Computed values

(0 0 1)-oriented PdCoGeSi surface in P2_1, film thickness 9.4 Å; PBE; work function φ: 4.56 eV
InGaAl2O6 in Cm, Cd substituting for In, 25% Cd; r2SCAN+D4; net magnetic moment of the simulation cell (spin only): 1 μB; maximum atom-resolved spin moment: 0.135 μB
AlGa3In2As6 in Cm; HSE06; calculated band gap: 1.10 eV
(1 1 0)-oriented Ge2N2O surface in Imm2, film thickness 11.8 Å; HSE06; calculated band gap: 2.98 eV
(11-20)-oriented AlInZnO4 surface in R3m, film thickness 4.9 Å; r2SCAN; γ_surf: 1.41 J/m²
TlGaGe2Te2 in R3m; r2SCAN+rVV10 (remark: doubtful: it includes the strain energy of another functional's geometry); enthalpy of formation: -0.13 eV/atom
B2NP in R3m, (11-20) surface, 5.8 Å film; PBE (remark: doubtful: it includes the strain energy of another functional's geometry); γ_surf: -0.04 J/m²
(1 1 0)-oriented InCuAuLi surface in F-43m, film thickness 4.4 Å; PBEsol; electronic density of states near the Fermi level (within about 0.2 eV): 0.543 states/eV per atom
orthorhombic GeSe, nanosheet, 4-layer stack; r2SCAN+rVV10; E_vac − E_CBM: 3.73 eV; vs observed: GeSe (Pnma): electron affinity 4.27 eV (ionisation energy less the band gap)
(11-20)-oriented TiSiC2 surface in P3m1, film thickness 6.5 Å; HSE06; ionization potential (IP): 4.66 eV
GeCrTe3, point defect Te_Cr[0] in a sheet, 30-atom host supercell; HSE06; calculated width of the largest electronic gap close to E_F: 0.858 eV; net magnetic moment of the simulation cell (spin only): 14 μB; maximum atom-resolved spin moment: 3.276 μB
cubic ZrN, point defect P_N, P doping level: 25%; PBE; a-axis length: 4.800 Å; average of the 6 shortest interatomic distances from the doping site: 2.400 Å; change in average atomic volume: 14.06 %
V2RuIrO8 in P2/m; BLYP (remark: doubtful: it includes the strain energy of another functional's geometry); ΔE_mix vs. P2/m Ru3IrO8 and P2/m V3IrO8: 23.96 meV/atom
TaNb2C3 in Immm, (010) surface, 6.7 Å film; PBEsol; mean distance to the closest neighbouring atom: 2.149 Å; separation of the film's two opposite outermost atomic planes: 4.595 Å; minimum atomic pair distance r_min: 2.072 Å
GaP in R-3m, point defect P_i[0], 28-atom host supercell; r2SCAN+D3(BJ); net magnetic moment of the simulation cell (spin only): 1 μB; maximum atom-resolved spin moment: 0.169 μB
MgAl2, (11-20) film, about 7 Å thick ({110} on the underlying cubic axes), with Cd for the outermost Al; LDA (remark: doubtful); electronic density of states near the Fermi level (within about 0.2 eV): 0.300 states/eV per atom
gamma′-AlCu3; PBEsol; electronic density of states near the Fermi level (within about 0.2 eV): 0.325 states/eV per atom
BAs, point defect V_B[0] in a sheet, 32-atom host supercell; PBEsol (remark: doubtful); work function φ: 5.22 eV
WTiSe2Te2 in P3m1, neutral W-on-Ti antisite, 24-atom cell; rev-vdW-DF2; mean radial displacement of the defect's first coordination shell (positive outward): -0.013 Å; largest host-atom relaxation distance: 0.052 Å
WMo2Si6 in C222; PBEsol; bulk elastic modulus: 226 GPa
Ge4SSe3, point defect I_S in a sheet, sublattice concentration 1/4; PBEsol (remark: doubtful); net magnetic moment of the simulation cell (spin only): 0.499 μB; maximum atom-resolved spin moment: 0.039 μB
(1 0 0)-oriented AlGaN2 surface in P-4m2, film thickness 4.7 Å; PBE0@PBE; calculated band gap: 3.34 eV
InBiAsSb in R3m, point defect Bi_As[0], relative to the pure elements, supercell of 28 atoms; PBE (remark: doubtful: it includes the strain energy of another functional's geometry); energy of formation: 0.25 eV
SnSSe in P63mc, neutral S-on-Se antisite, under +1.6% of biaxial strain in the (0001) plane (on the ordered crystal's own axes), 24-atom cell, from the pure elements; MACE-MPA-0+D3(BJ) (machine-learned potential); energy of formation: -0.19 eV